vdW-DF2 run on Ru4CuAl5 in P4/m, #83, (101) surface, 11.0 Å slab finished: work function = 4.5 eV
HSE06 run on ZnCN2 in R-3m, #166 finished: mean atomic volume = 11 Å³/atom; vs lab value: ZnCN2 (I-42d): volume = 13.16 Å³/atom (293 K, diffraction)
r2SCAN run on Nb2VPd9 in P4/mmm, #123 (remark: doubtful) finished: density of states within about 0.4 eV of the Fermi energy = 0.647 states/eV per atom
B1WC run on GaNbO4 in I4_1md, #109 finished: theoretical widest gap in the density of states around EF = 3.330 eV, theoretical energy separation between the highest filled and lowest empty states = 3.330 eV
HSE06 run on ScRuNiZn in F-43m, #216, Hf-on-Sc substitution, 1/8 substitution finished: substitutional energy = -0.5 eV
SG4 run on Ca4In2O in I4_1/amd, #141, Sr-on-Ca substitution (13-fold site), 1/16 substitution finished: density of states within about 0.4 eV of the Fermi energy = 0.349 states/eV per atom
HSE06 run on Mg2RhAu in P4/mmm, #123, (110) surface, 6.9 Å slab finished: theoretical band gap = 0.0 eV
PBEsol+DMFT run on NiS6F2 in C2/m, #12 (remark: not the ground state) finished: highest long-lived on-site d-electron moment in the paramagnetic (PM) phase = 1.908 μB, largest instantaneous d-shell magnetic moment = 1.939 μB
r2SCAN run on ZrNi4Ag in F-43m, #216, Au-on-Ag substitution, 1/4 substitution finished: substitutional energy = -0.7 eV
PBEsol run on Na2CdSiSe4 in I-4, V substituting for Si, 1 in 4 finished: total spin moment per cell = 0.999 μB, largest on-site spin moment = 0.963 μB
r2SCAN run on BaCu2O3 in P2/m, #10 finished: a-axis length = 3.987 Å, b-axis length = 3.889 Å, lattice parameter c = 6.116 Å, ρ = 5.786 g/cm³, nearest-neighbor distance averaged over all atoms = 2.031 Å, average distance from Ba to its 8 nearest neighbors = 2.791 Å
HSE06 run on Rb4RhO4 in C2/m, #12 finished: magnetic moment = 0.3 μB/atom